We ran DFT (r2SCAN) on Pt<sub>6</sub>AuZn<sub>5</sub> [#71] and found that its volume per atom is 14.6 Å³/atom.
We ran r2SCAN+rVV10 on Bi<sub>2</sub>AlSe<sub>2</sub>BrCl<sub>4</sub> [#2] and found that its volume per atom is 27.7 Å³/atom. When it is measured, the volume is 28.38 Å³/atom (293 K, diffraction).
When Sr<sub>4</sub>TiN<sub>4</sub> [#2] is calculated with r2SCAN+rVV10, the volume per atom is 18.2 Å³/atom.
When FeCo<sub>4</sub>Ga [#156] is calculated with DFT (r2SCAN), the volume per atom is 11.4 Å³/atom.
We ran DFT (r2SCAN) on Y<sub>2</sub>IrGa<sub>3</sub> [#194] and found that its volume per atom is 19.8 Å³/atom.
When Hg4ZnTe5 [R3m] is calculated with r2SCAN+rVV10, the volume per atom is 33.4 Å³/atom.
We ran DFT (r2SCAN) on Cu<sub>3</sub>Ru<sub>4</sub>O<sub>12</sub> [#204] and found that its volume per atom is 10.4 Å³/atom.
When LiCa<sub>3</sub>Ga<sub>3</sub> [#12] is calculated with DFT-PBEsol, the volume per atom is 24.1 Å³/atom.
We ran DFT (r2SCAN) on Hf<sub>4</sub>MoN<sub>4</sub> [#87] and found that its volume per atom is 12.3 Å³/atom.
We ran DFT (r2SCAN) on SrNiGe<sub>2</sub> [#63] and found that its volume per atom is 19.7 Å³/atom.
When MgHg<sub>2</sub>BeO<sub>4</sub> [#121] is calculated with DFT (r2SCAN), the volume per atom is 12.6 Å³/atom.
We ran DFT (r2SCAN) on ZnAu<sub>2</sub>SnS<sub>4</sub> [#121] and found that its volume per atom is 22.6 Å³/atom.
When NaPb<sub>4</sub>S<sub>5</sub> [#71] is calculated with r2SCAN+rVV10, the volume per atom is 24.9 Å³/atom.
We ran DFT (r2SCAN) on Sc<sub>3</sub>Fe<sub>2</sub>Si<sub>3</sub> [#63] and found that its volume per atom is 16.0 Å³/atom.
When chalcopyrite cadmium tin phosphide [#122] is calculated with HSE06+D3, the volume per atom is 24.5 Å³/atom.
When FeCo<sub>4</sub>Al<sub>3</sub> [#229] is calculated with DFT (r2SCAN), the volume per atom is 11.2 Å³/atom.